Relaxed structures from a DFT study of Mn on Zr's site in ZrO2 (Pca21)

They can include metastable forms and reference structures, such as a clean host or a free molecule. Learned potentials proposed many of the starting structures, and made any amorphous part.

A periodic cell (MnO64Zr31, charge +1, net moment 4 μB), relaxed in DD-RSH-CAM:
96
Lattice="10.5722 0 0 5.2861 -10.1442 0 5.2861 0 -10.1948" pbc="T T T"
Zr 16.028 -8.94 -10.152
Zr 10.743 -3.897 -10.174
Zr 16.001 -3.868 -10.18
Zr 8.111 -1.239 -10.178
Zr 13.38 -6.241 -10.139
Zr 18.589 -6.241 -10.096
Mn 11.081 -9.011 -9.919
O 20.19 -9.963 -9.087
O 14.756 -10 -8.912
O 12.042 -5.218 -8.881
O 17.322 -5.19 -8.884
O 9.402 -4.905 -8.899
O 14.679 -4.903 -8.898
O 12.129 -0.097 -8.902
O 6.839 -0.046 -8.933
O 11.336 -2.816 -8.453
O 11.298 -7.94 -8.402
O 16.621 -7.858 -8.433
O 13.965 -7.275 -8.387
O 8.666 -7.248 -8.369
O 6.059 -2.787 -8.449
O 8.679 -2.207 -8.413
O 13.975 -2.187 -8.407
Zr 5.138 -1.166 -7.666
Zr 13.123 -8.904 -7.565
Zr 18.358 -8.892 -7.616
Zr 10.404 -6.245 -7.594
Zr 15.7 -6.241 -7.597
Zr 7.779 -3.847 -7.6
Zr 13.057 -3.841 -7.61
Zr 10.452 -1.191 -7.62
O 9.116 -9.975 -6.422
O 14.42 -9.985 -6.366
O 9.092 -4.928 -6.351
O 6.486 -0.139 -6.39
O 6.448 -5.197 -6.344
O 11.737 -5.199 -6.335
O 14.375 -4.907 -6.349
O 11.762 -0.141 -6.338
O 7.181 -7.9 -5.871
O 12.474 -7.895 -5.857
O 15.108 -7.303 -5.862
O 7.179 -2.83 -5.871
O 12.461 -2.815 -5.876
O 4.539 -2.202 -5.883
O 9.828 -2.24 -5.901
O 9.824 -7.303 -5.847
Zr 10.725 -8.965 -5.091
Zr 16.016 -8.951 -5.07
Zr 8.084 -6.271 -5.059
Zr 13.364 -6.245 -5.06
Zr 5.429 -3.835 -5.085
Zr 8.097 -1.191 -5.088
Zr 13.375 -1.175 -5.089
Zr 10.722 -3.854 -5.04
O 14.673 -9.992 -3.854
O 9.375 -9.991 -3.838
O 6.729 -5.23 -3.795
O 12.041 -5.227 -3.789
O 9.387 -4.947 -3.805
O 14.679 -4.909 -3.816
O 6.728 -0.173 -3.832
O 12.028 -0.159 -3.759
O 8.678 -2.275 -3.381
O 6.026 -7.902 -3.323
O 11.284 -7.917 -3.327
O 8.62 -7.309 -3.263
O 13.976 -7.303 -3.292
O 11.307 -2.852 -3.295
O 6.017 -2.846 -3.315
O 3.37 -2.248 -3.345
Zr 13.027 -8.971 -2.559
Zr 5.143 -6.239 -2.611
Zr 7.705 -8.959 -2.482
Zr 10.39 -6.284 -2.521
Zr 7.773 -3.868 -2.535
Zr 13.043 -3.882 -2.522
Zr 5.096 -1.195 -2.547
Zr 10.369 -1.163 -2.496
O 8.898 -0.045 -1.434
O 9.023 -10.044 -1.277
O 3.813 -5.082 -1.255
O 9.079 -4.935 -1.253
O 6.352 -0.123 -1.258
O 6.437 -5.296 -1.233
O 11.717 -5.232 -1.236
O 1.038 -0.076 -1.17
O 12.577 -7.906 -0.765
O 9.81 -7.327 -0.76
O 7.177 -2.857 -0.788
O 1.905 -2.849 -0.782
O 4.515 -2.295 -0.802
O 9.813 -2.277 -0.788
O 4.72 -7.63 -0.666
O 7.144 -7.979 -0.586
Zr 8.088 -1.2 -0.006

A periodic cell (MnO64Zr31, net moment 3 μB), relaxed in DD-RSH-CAM with forces of up to 0.14 eV/Å left:
96
Lattice="10.5722 0 0 5.2861 -10.1442 0 5.2861 0 -10.1948" pbc="T T T"
Zr 15.998 -8.934 -10.158
Zr 10.736 -3.884 -10.162
Zr 16.022 -3.878 -10.179
Zr 8.067 -1.213 -10.152
Zr 13.359 -1.195 -10.188
Zr 18.682 -6.332 -10.118
Zr 13.37 -6.231 -10.131
Mn 10.988 -8.841 -9.996
O 20.095 -9.893 -9.06
O 6.773 -0.026 -8.954
O 14.703 -9.989 -8.904
O 12.056 -5.192 -8.866
O 17.344 -5.211 -8.895
O 9.414 -4.893 -8.87
O 14.691 -4.898 -8.886
O 12.075 -0.115 -8.904
O 6.057 -2.779 -8.45
O 11.292 -7.881 -8.432
O 16.603 -7.883 -8.412
O 13.961 -7.274 -8.381
O 11.331 -2.807 -8.433
O 8.667 -2.206 -8.406
O 13.968 -2.17 -8.389
O 8.651 -7.243 -8.331
Zr 5.13 -1.127 -7.697
Zr 13.094 -8.92 -7.597
Zr 18.36 -8.919 -7.632
Zr 10.404 -6.219 -7.579
Zr 15.708 -6.247 -7.599
Zr 7.767 -3.864 -7.606
Zr 13.062 -3.835 -7.592
Zr 10.433 -1.183 -7.622
O 9.121 -9.975 -6.41
O 14.405 -9.982 -6.37
O 6.476 -0.134 -6.393
O 6.444 -5.203 -6.339
O 11.734 -5.187 -6.329
O 9.083 -4.922 -6.334
O 14.377 -4.908 -6.329
O 11.762 -0.144 -6.349
O 7.19 -7.909 -5.859
O 12.47 -7.889 -5.873
O 15.117 -7.304 -5.854
O 7.183 -2.839 -5.858
O 12.469 -2.817 -5.857
O 4.553 -2.209 -5.885
O 9.836 -2.231 -5.892
O 9.835 -7.292 -5.83
Zr 10.729 -8.955 -5.082
Zr 16.019 -8.956 -5.072
Zr 5.426 -3.852 -5.056
Zr 8.096 -1.197 -5.082
Zr 13.391 -1.181 -5.087
Zr 8.076 -6.275 -5.042
Zr 13.381 -6.257 -5.043
Zr 10.72 -3.849 -5.029
O 14.683 -9.999 -3.851
O 9.384 -9.997 -3.827
O 6.748 -5.227 -3.782
O 12.048 -5.225 -3.792
O 9.4 -4.95 -3.792
O 14.695 -4.943 -3.773
O 6.74 -0.164 -3.826
O 12.038 -0.167 -3.781
O 8.678 -2.284 -3.379
O 6.017 -7.912 -3.315
O 11.28 -7.914 -3.327
O 8.62 -7.312 -3.26
O 13.952 -7.314 -3.281
O 11.306 -2.854 -3.289
O 6.017 -2.841 -3.303
O 3.379 -2.262 -3.348
Zr 7.698 -8.968 -2.487
Zr 13.022 -8.967 -2.531
Zr 5.126 -6.315 -2.476
Zr 10.397 -6.281 -2.51
Zr 7.767 -3.878 -2.527
Zr 13.05 -3.895 -2.515
Zr 5.088 -1.203 -2.53
Zr 10.374 -1.165 -2.488
O 8.869 -0.077 -1.443
O 9.001 -10.047 -1.265
O 11.729 -5.224 -1.25
O 6.331 -0.126 -1.254
O 6.461 -5.26 -1.221
O 3.813 -5.029 -1.224
O 9.089 -4.926 -1.24
O 0.995 -0.016 -1.219
O 12.471 -7.916 -0.759
O 9.792 -7.314 -0.754
O 1.892 -2.818 -0.792
O 7.171 -2.844 -0.78
O 4.513 -2.279 -0.781
O 9.818 -2.271 -0.765
O 4.641 -7.497 -0.65
O 7.17 -7.959 -0.62

A periodic cell (MnO64Zr31, charge -1, net moment 4 μB), relaxed in DD-RSH-CAM:
96
Lattice="10.5722 0 0 5.2861 -10.1442 0 5.2861 0 -10.1948" pbc="T T T"
Zr 16.005 -8.959 -10.188
Zr 13.359 -6.269 -10.16
Zr 10.728 -3.876 -10.174
Zr 16.03 -3.891 -10.18
Zr 18.686 -6.321 -10.145
Mn 10.853 -8.817 -10.007
O 19.999 -9.888 -9.024
O 6.715 -0.045 -8.969
O 14.665 -9.985 -8.93
O 12.046 -5.202 -8.892
O 17.325 -5.224 -8.897
O 9.394 -4.884 -8.895
O 14.681 -4.9 -8.896
O 12.037 -0.142 -8.938
O 16.591 -7.909 -8.413
O 13.96 -7.276 -8.392
O 6.028 -2.803 -8.429
O 11.312 -2.829 -8.423
O 8.639 -2.196 -8.401
O 13.955 -2.171 -8.404
O 8.647 -7.245 -8.336
O 11.338 -7.858 -8.182
Zr 18.35 -8.941 -7.667
Zr 10.402 -1.182 -7.652
Zr 5.129 -1.12 -7.709
Zr 13.052 -8.917 -7.613
Zr 15.709 -6.252 -7.619
Zr 10.405 -6.223 -7.579
Zr 7.766 -3.863 -7.627
Zr 13.066 -3.849 -7.62
O 9.132 -9.969 -6.414
O 14.417 -9.985 -6.381
O 6.452 -5.212 -6.35
O 6.484 -0.157 -6.391
O 11.77 -0.153 -6.399
O 11.756 -5.203 -6.335
O 9.089 -4.906 -6.335
O 14.389 -4.905 -6.347
O 7.21 -7.92 -5.865
O 15.143 -7.289 -5.853
O 7.199 -2.85 -5.853
O 12.485 -2.833 -5.862
O 4.566 -2.21 -5.886
O 9.854 -2.227 -5.884
O 12.534 -7.949 -5.756
O 9.857 -7.267 -5.778
Zr 16.032 -8.967 -5.106
Zr 10.751 -8.948 -5.088
Zr 8.085 -6.278 -5.051
Zr 5.44 -3.863 -5.074
Zr 8.107 -1.197 -5.098
Zr 13.404 -1.185 -5.114
Zr 13.401 -6.26 -5.046
Zr 10.733 -3.863 -5.047
O 14.691 -9.999 -3.858
O 12.044 -0.144 -3.866
O 9.394 -10.006 -3.84
O 6.762 -5.23 -3.792
O 12.056 -5.231 -3.798
O 9.411 -4.942 -3.796
O 14.706 -4.945 -3.787
O 6.75 -0.176 -3.828
O 8.674 -2.28 -3.373
O 6.008 -7.938 -3.307
O 11.276 -7.943 -3.287
O 8.623 -7.303 -3.254
O 13.949 -7.304 -3.263
O 6.016 -2.851 -3.308
O 11.314 -2.862 -3.293
O 3.377 -2.249 -3.34
Zr 7.715 -8.993 -2.508
Zr 13.047 -8.979 -2.54
Zr 5.126 -6.323 -2.474
Zr 10.396 -6.29 -2.518
Zr 7.774 -3.882 -2.534
Zr 13.06 -3.894 -2.514
Zr 5.115 -1.198 -2.547
Zr 10.411 -1.176 -2.513
O 8.98 -0.015 -1.414
O 9.108 -9.986 -1.275
O 11.736 -5.251 -1.257
O 9.088 -4.935 -1.251
O 1.26 -0.275 -1.334
O 6.41 -0.155 -1.275
O 6.456 -5.248 -1.236
O 3.819 -4.988 -1.246
O 12.474 -7.94 -0.752
O 7.184 -2.847 -0.779
O 9.839 -2.266 -0.769
O 4.525 -2.247 -0.786
O 7.128 -7.968 -0.668
O 4.573 -7.395 -0.66
O 9.805 -7.304 -0.741
O 1.932 -2.898 -0.741
Zr 2.764 -1.171 -0.016
Zr 8.089 -1.183 -0.017

A periodic cell (MnO64Zr31, charge -2, net moment 5 μB), relaxed in DD-RSH-CAM:
96
Lattice="10.5722 0 0 5.2861 -10.1442 0 5.2861 0 -10.1948" pbc="T T T"
Zr 16.004 -8.95 -10.183
Zr 13.361 -6.277 -10.184
Zr 18.7 -6.285 -10.188
Zr 10.719 -3.866 -10.18
Zr 16.028 -3.888 -10.165
Zr 8.046 -1.155 -10.192
Zr 13.383 -1.183 -10.172
Mn 10.742 -8.88 -10.102
O 14.66 -9.991 -8.921
O 19.895 -10.012 -8.897
O 12.038 -5.223 -8.909
O 17.321 -5.235 -8.901
O 9.395 -4.915 -8.91
O 14.687 -4.921 -8.902
O 11.997 -0.174 -8.925
O 6.765 -0.215 -8.842
O 16.595 -7.934 -8.4
O 8.66 -7.287 -8.386
O 13.963 -7.308 -8.419
O 6.012 -2.857 -8.394
O 11.307 -2.851 -8.399
O 13.953 -2.252 -8.399
O 8.669 -2.242 -8.404
O 11.342 -7.896 -8.236
Zr 18.36 -8.979 -7.669
Zr 5.125 -1.156 -7.663
Zr 13.024 -8.951 -7.629
Zr 10.411 -6.271 -7.614
Zr 15.704 -6.273 -7.637
Zr 7.763 -3.881 -7.632
Zr 13.058 -3.888 -7.626
Zr 10.394 -1.194 -7.649
O 9.119 -9.98 -6.354
O 14.403 -10 -6.372
O 6.454 -5.227 -6.357
O 14.395 -4.921 -6.358
O 11.766 -0.165 -6.388
O 11.75 -5.225 -6.348
O 9.095 -4.913 -6.347
O 6.46 -0.158 -6.332
O 7.214 -7.925 -5.872
O 15.137 -7.299 -5.868
O 7.203 -2.847 -5.854
O 4.56 -2.224 -5.853
O 9.851 -2.228 -5.865
O 12.521 -7.946 -5.782
O 9.856 -7.278 -5.815
O 12.493 -2.852 -5.844
Zr 16.036 -8.962 -5.104
Zr 10.743 -8.945 -5.07
Zr 8.09 -6.277 -5.069
Zr 13.391 -6.268 -5.066
Zr 5.451 -3.877 -5.074
Zr 10.736 -3.871 -5.064
Zr 8.101 -1.192 -5.077
Zr 13.391 -1.19 -5.083
O 9.408 -10.004 -3.815
O 14.701 -9.988 -3.835
O 6.784 -5.198 -3.817
O 12.048 -5.223 -3.806
O 9.415 -4.924 -3.806
O 14.696 -4.929 -3.805
O 6.766 -0.157 -3.798
O 12.038 -0.139 -3.846
O 6.02 -7.905 -3.351
O 11.294 -7.929 -3.285
O 8.669 -7.302 -3.31
O 13.94 -7.299 -3.31
O 6.013 -2.836 -3.307
O 11.299 -2.842 -3.295
O 3.369 -2.223 -3.305
O 8.667 -2.245 -3.339
Zr 13.065 -8.961 -2.518
Zr 7.73 -8.949 -2.504
Zr 5.115 -6.3 -2.482
Zr 10.41 -6.272 -2.528
Zr 7.773 -3.869 -2.528
Zr 13.049 -3.87 -2.52
Zr 5.122 -1.186 -2.522
Zr 10.422 -1.159 -2.492
O 14.302 -10.109 -1.347
O 9.117 -9.957 -1.262
O 6.448 -5.192 -1.267
O 11.753 -5.234 -1.264
O 3.817 -4.865 -1.26
O 9.098 -4.923 -1.263
O 1.256 -0.232 -1.301
O 6.427 -0.144 -1.263
O 7.225 -7.852 -0.834
O 4.499 -7.236 -0.795
O 7.185 -2.835 -0.765
O 4.546 -2.203 -0.754
O 12.483 -7.941 -0.742
O 9.863 -7.274 -0.748
O 1.917 -2.871 -0.733
O 9.844 -2.252 -0.749

A periodic cell (MnO64Zr31, charge -3, net moment 2 μB), relaxed in DD-RSH-CAM with forces of up to 0.14 eV/Å left:
96
Lattice="10.5722 0 0 5.2861 -10.1442 0 5.2861 0 -10.1948" pbc="T T T"
Zr 13.351 -6.277 -10.193
Zr 10.724 -3.874 -10.191
Zr 16.034 -3.886 -10.18
Zr 8.08 -1.163 -10.189
Mn 10.763 -8.88 -10.087
O 14.661 -9.988 -8.921
O 19.91 -9.984 -8.938
O 12.032 -5.221 -8.912
O 17.316 -5.244 -8.903
O 9.39 -4.913 -8.916
O 14.675 -4.912 -8.909
O 12.002 -0.178 -8.948
O 6.753 -0.2 -8.838
O 16.577 -7.934 -8.422
O 8.651 -7.282 -8.396
O 13.941 -7.3 -8.426
O 6.008 -2.858 -8.394
O 11.301 -2.854 -8.404
O 8.668 -2.245 -8.384
O 13.948 -2.228 -8.404
O 11.321 -7.893 -8.21
Zr 18.349 -8.973 -7.696
Zr 15.696 -6.268 -7.656
Zr 10.395 -1.191 -7.655
Zr 5.132 -1.147 -7.683
Zr 13.015 -8.946 -7.633
Zr 10.395 -6.266 -7.603
Zr 7.757 -3.892 -7.63
Zr 13.055 -3.874 -7.636
O 9.113 -9.975 -6.389
O 14.399 -10.001 -6.387
O 6.427 -5.216 -6.366
O 14.379 -4.914 -6.37
O 11.764 -0.153 -6.418
O 11.74 -5.213 -6.35
O 9.075 -4.924 -6.345
O 6.458 -0.157 -6.337
O 7.21 -7.915 -5.915
O 15.115 -7.298 -5.905
O 7.211 -2.841 -5.859
O 12.5 -2.844 -5.854
O 4.567 -2.221 -5.874
O 9.862 -2.219 -5.864
O 12.519 -7.943 -5.778
O 9.852 -7.277 -5.805
Zr 10.738 -8.953 -5.075
Zr 16.034 -8.941 -5.132
Zr 13.385 -6.258 -5.077
Zr 5.452 -3.866 -5.079
Zr 8.107 -1.184 -5.08
Zr 13.397 -1.176 -5.095
Zr 8.075 -6.299 -5.04
Zr 10.742 -3.855 -5.045
O 9.42 -10.038 -3.857
O 14.674 -9.929 -3.86
O 12.011 -0.175 -3.886
O 6.796 -5.154 -3.832
O 12.045 -5.228 -3.813
O 9.419 -4.907 -3.803
O 14.699 -4.923 -3.82
O 6.77 -0.152 -3.811
O 6.011 -7.822 -3.455
O 11.282 -7.94 -3.286
O 8.649 -7.268 -3.296
O 13.92 -7.276 -3.314
O 6.024 -2.822 -3.315
O 11.318 -2.848 -3.291
O 3.378 -2.231 -3.315
O 8.677 -2.222 -3.347
Zr 7.631 -8.976 -2.454
Zr 13.077 -8.959 -2.539
Zr 5.107 -6.296 -2.494
Zr 10.383 -6.287 -2.534
Zr 13.037 -3.865 -2.517
Zr 7.791 -3.847 -2.541
Zr 5.127 -1.173 -2.539
Zr 10.46 -1.085 -2.499
O 14.332 -10.087 -1.361
O 9.177 -9.972 -1.264
O 11.747 -5.259 -1.268
O 6.452 -5.203 -1.276
O 3.824 -4.884 -1.266
O 9.092 -4.921 -1.27
O 6.47 -0.166 -1.28
O 1.339 -0.378 -1.249
O 7.14 -7.859 -0.783
O 12.467 -7.946 -0.755
O 4.482 -7.266 -0.817
O 7.195 -2.845 -0.764
O 4.558 -2.222 -0.765
O 9.834 -7.284 -0.745
O 1.947 -2.93 -0.707
O 9.846 -2.255 -0.747
Zr 10.721 -8.971 -0.019
Zr 13.409 -6.293 -0.006
Zr 8.117 -1.181 -0.01

A periodic cell (MnO64Zr31, charge +3, net moment 2 μB), relaxed in DD-RSH-CAM with forces of up to 0.18 eV/Å left:
96
Lattice="10.5722 0 0 5.2861 -10.1442 0 5.2861 0 -10.1948" pbc="T T T"
Zr 10.73 -3.936 -10.168
Zr 16.008 -3.85 -10.192
Zr 8.14 -1.263 -10.166
Zr 16.029 -8.933 -10.142
Zr 18.563 -6.283 -10.062
Zr 13.409 -6.223 -10.143
Mn 11.214 -8.933 -9.987
O 20.317 -9.895 -9.172
O 12.22 -10.138 -8.974
O 14.801 -10.017 -8.89
O 12.057 -5.201 -8.889
O 17.318 -5.188 -8.879
O 9.404 -4.944 -8.883
O 14.679 -4.871 -8.886
O 12.156 -0.066 -8.889
O 6.086 -2.786 -8.462
O 11.378 -2.781 -8.507
O 11.35 -7.916 -8.433
O 16.621 -7.822 -8.435
O 8.687 -7.308 -8.383
O 13.988 -7.265 -8.392
O 8.721 -2.243 -8.437
O 13.989 -2.155 -8.416
Zr 13.161 -8.894 -7.559
Zr 10.416 -6.283 -7.613
Zr 15.684 -6.218 -7.589
Zr 7.789 -3.858 -7.602
Zr 13.072 -3.844 -7.628
Zr 5.175 -1.261 -7.56
Zr 10.457 -1.211 -7.6
Zr 18.258 -8.842 -7.536
O 9.122 -9.98 -6.524
O 11.752 -5.224 -6.365
O 6.491 -0.136 -6.393
O 14.414 -10.001 -6.329
O 6.472 -5.205 -6.337
O 9.118 -4.916 -6.339
O 14.382 -4.896 -6.327
O 11.742 -0.125 -6.316
O 12.455 -7.89 -5.86
O 9.804 -7.31 -5.863
O 15.085 -7.309 -5.86
O 7.139 -2.804 -5.905
O 12.408 -2.805 -5.895
O 9.796 -2.264 -5.905
O 4.514 -2.218 -5.876
O 7.139 -7.892 -5.811
Zr 10.694 -3.926 -5.159
Zr 10.728 -8.958 -5.106
Zr 5.434 -3.872 -5.07
Zr 8.075 -1.202 -5.071
Zr 13.34 -1.168 -5.114
Zr 15.968 -8.95 -5.042
Zr 8.098 -6.266 -5.04
Zr 13.364 -6.254 -5.041
O 9.32 -9.992 -3.877
O 14.594 -9.938 -3.795
O 6.736 -5.234 -3.794
O 12.055 -5.16 -3.8
O 9.414 -4.912 -3.8
O 14.701 -4.925 -3.782
O 6.681 -0.181 -3.827
O 11.964 -0.22 -3.751
O 3.275 -2.279 -3.379
O 6.025 -7.941 -3.298
O 11.286 -7.903 -3.349
O 8.629 -7.298 -3.271
O 13.965 -7.303 -3.27
O 6.009 -2.844 -3.339
O 11.291 -2.792 -3.284
O 8.693 -2.259 -3.349
Zr 12.983 -8.963 -2.554
Zr 5.166 -6.275 -2.594
Zr 5.065 -1.202 -2.562
Zr 7.734 -8.981 -2.519
Zr 10.401 -6.277 -2.511
Zr 13.145 -3.953 -2.456
Zr 7.772 -3.875 -2.546
Zr 10.282 -1.031 -2.42
O 9.018 -10.08 -1.296
O 11.731 -5.207 -1.252
O 9.098 -4.909 -1.255
O 8.856 -0.005 -1.321
O 6.308 -10.137 -1.186
O 6.444 -5.325 -1.226
O 3.823 -5.135 -1.224
O 6.319 -0.163 -1.247
O 4.486 -2.371 -0.87
O 12.534 -7.906 -0.778
O 9.846 -7.302 -0.764
O 7.145 -2.893 -0.816
O 12.457 -2.833 -0.79
O 9.789 -2.245 -0.773
O 4.783 -7.62 -0.656
O 7.268 -7.982 -0.62
Zr 7.959 -1.279 -0.002

A periodic cell (MnO64Zr31, charge -3, net moment 4 μB), relaxed in DD-RSH-CAM:
96
Lattice="10.5722 0 0 5.2861 -10.1442 0 5.2861 0 -10.1948" pbc="T T T"
Zr 16.007 -8.95 -10.184
Zr 13.367 -6.27 -10.191
Zr 18.699 -6.28 -10.192
Zr 10.721 -3.87 -10.185
Zr 16.039 -3.875 -10.17
Zr 8.049 -1.156 -10.191
Zr 13.383 -1.175 -10.184
Mn 10.744 -8.877 -10.102
O 14.66 -9.988 -8.923
O 19.893 -10.01 -8.907
O 12.034 -5.235 -8.9
O 17.324 -5.237 -8.88
O 9.396 -4.917 -8.914
O 14.685 -4.919 -8.91
O 11.997 -0.181 -8.92
O 6.763 -0.21 -8.832
O 16.592 -7.933 -8.397
O 8.662 -7.288 -8.382
O 13.961 -7.306 -8.421
O 6.009 -2.859 -8.386
O 11.301 -2.857 -8.405
O 8.663 -2.235 -8.398
O 13.954 -2.248 -8.41
O 11.338 -7.899 -8.231
Zr 18.355 -8.976 -7.669
Zr 5.124 -1.152 -7.666
Zr 13.026 -8.944 -7.628
Zr 10.41 -6.269 -7.611
Zr 15.707 -6.259 -7.64
Zr 7.762 -3.875 -7.619
Zr 13.057 -3.88 -7.637
Zr 10.394 -1.194 -7.649
O 9.123 -9.977 -6.362
O 14.413 -9.989 -6.376
O 9.104 -4.916 -6.35
O 14.396 -4.918 -6.367
O 11.773 -0.173 -6.381
O 6.472 -5.26 -6.332
O 11.754 -5.224 -6.341
O 6.465 -0.161 -6.323
O 7.218 -7.933 -5.871
O 15.137 -7.296 -5.876
O 12.491 -2.846 -5.863
O 4.555 -2.22 -5.857
O 9.846 -2.231 -5.875
O 12.522 -7.942 -5.784
O 9.858 -7.279 -5.807
O 7.202 -2.853 -5.85
Zr 16.037 -8.956 -5.109
Zr 10.745 -8.946 -5.06
Zr 8.087 -6.274 -5.064
Zr 13.39 -6.258 -5.071
Zr 5.457 -3.873 -5.076
Zr 10.741 -3.865 -5.061
Zr 8.098 -1.181 -5.087
Zr 13.389 -1.185 -5.083
O 9.4 -10.001 -3.824
O 14.688 -9.978 -3.848
O 12.027 -5.259 -3.789
O 6.779 -5.203 -3.801
O 9.406 -4.917 -3.812
O 14.687 -4.931 -3.819
O 6.756 -0.172 -3.787
O 12.036 -0.132 -3.848
O 6.014 -7.903 -3.351
O 8.656 -2.238 -3.351
O 11.291 -7.94 -3.279
O 8.666 -7.296 -3.299
O 13.938 -7.298 -3.316
O 6.005 -2.849 -3.304
O 11.294 -2.84 -3.307
O 3.361 -2.208 -3.299
Zr 7.726 -8.952 -2.494
Zr 13.061 -8.957 -2.52
Zr 5.111 -6.291 -2.487
Zr 10.413 -6.262 -2.527
Zr 7.774 -3.859 -2.53
Zr 13.038 -3.873 -2.523
Zr 5.118 -1.187 -2.525
Zr 10.421 -1.151 -2.506
O 14.307 -10.101 -1.353
O 9.134 -9.948 -1.264
O 6.459 -5.206 -1.257
O 3.831 -4.869 -1.262
O 9.106 -4.918 -1.272
O 1.269 -0.256 -1.294
O 6.436 -0.15 -1.252
O 11.771 -5.265 -1.232
O 7.223 -7.858 -0.824
O 4.497 -7.24 -0.802
O 7.186 -2.837 -0.764
O 9.835 -2.257 -0.773
O 4.549 -2.204 -0.751
O 12.488 -7.948 -0.737
O 9.865 -7.276 -0.745
O 1.917 -2.881 -0.732

A periodic cell (MnO64Zr31, charge +1, net moment 2 μB), relaxed in DD-RSH-CAM with forces of up to 0.19 eV/Å left:
96
Lattice="10.5722 0 0 5.2861 -10.1442 0 5.2861 0 -10.1948" pbc="T T T"
Zr 10.739 -3.897 -10.163
Zr 15.989 -3.86 -10.175
Zr 8.112 -1.247 -10.161
Zr 16.025 -8.931 -10.146
Zr 13.375 -6.242 -10.132
Zr 18.572 -6.241 -10.082
Mn 11.07 -9.007 -9.925
O 20.174 -9.954 -9.079
O 14.749 -9.996 -8.909
O 12.043 -5.211 -8.87
O 17.312 -5.181 -8.872
O 9.394 -4.901 -8.893
O 14.676 -4.898 -8.889
O 12.122 -0.092 -8.893
O 6.837 -0.048 -8.927
O 11.293 -7.927 -8.398
O 16.619 -7.846 -8.435
O 13.966 -7.272 -8.378
O 8.66 -7.242 -8.361
O 6.06 -2.776 -8.449
O 11.333 -2.807 -8.45
O 8.681 -2.207 -8.402
O 13.974 -2.182 -8.409
Zr 5.134 -1.156 -7.668
Zr 13.115 -8.9 -7.566
Zr 18.354 -8.885 -7.61
Zr 10.399 -6.239 -7.587
Zr 15.694 -6.236 -7.586
Zr 7.776 -3.845 -7.588
Zr 13.052 -3.834 -7.604
Zr 10.45 -1.183 -7.612
O 9.112 -9.968 -6.418
O 14.413 -9.979 -6.363
O 6.479 -0.135 -6.386
O 6.443 -5.188 -6.336
O 11.73 -5.195 -6.325
O 9.088 -4.92 -6.341
O 14.369 -4.902 -6.341
O 11.758 -0.13 -6.331
O 7.175 -7.889 -5.866
O 12.463 -7.891 -5.856
O 7.175 -2.821 -5.867
O 12.455 -2.807 -5.871
O 4.531 -2.198 -5.884
O 9.826 -2.231 -5.894
O 9.82 -7.295 -5.84
O 15.106 -7.29 -5.85
Zr 10.715 -8.962 -5.084
Zr 16.009 -8.94 -5.063
Zr 13.354 -6.245 -5.055
Zr 5.426 -3.822 -5.08
Zr 8.094 -1.184 -5.085
Zr 13.368 -1.167 -5.082
Zr 8.08 -6.264 -5.05
Zr 10.716 -3.846 -5.033
O 14.666 -9.986 -3.851
O 9.371 -9.991 -3.833
O 6.721 -5.224 -3.787
O 12.035 -5.222 -3.779
O 9.383 -4.94 -3.796
O 14.671 -4.899 -3.814
O 6.722 -0.168 -3.829
O 12.021 -0.155 -3.753
O 8.672 -2.27 -3.376
O 6.017 -7.894 -3.312
O 11.28 -7.911 -3.325
O 8.615 -7.302 -3.261
O 13.975 -7.3 -3.284
O 6.011 -2.842 -3.31
O 11.303 -2.848 -3.288
O 3.364 -2.25 -3.347
Zr 13.017 -8.965 -2.558
Zr 5.139 -6.223 -2.614
Zr 7.7 -8.951 -2.473
Zr 10.384 -6.279 -2.511
Zr 7.769 -3.86 -2.529
Zr 13.036 -3.881 -2.51
Zr 5.084 -1.195 -2.537
Zr 10.359 -1.155 -2.494
O 8.886 -0.033 -1.432
O 9.003 -10.062 -1.277
O 6.338 -0.119 -1.254
O 6.424 -5.305 -1.222
O 11.705 -5.223 -1.223
O 3.802 -5.106 -1.25
O 9.068 -4.932 -1.246
O 1.01 -0.054 -1.175
O 12.57 -7.901 -0.764
O 9.809 -7.326 -0.757
O 7.171 -2.854 -0.784
O 1.892 -2.839 -0.779
O 4.508 -2.308 -0.801
O 9.804 -2.27 -0.787
O 7.171 -7.986 -0.582
O 4.723 -7.657 -0.626
Zr 8.078 -1.19 -0.004
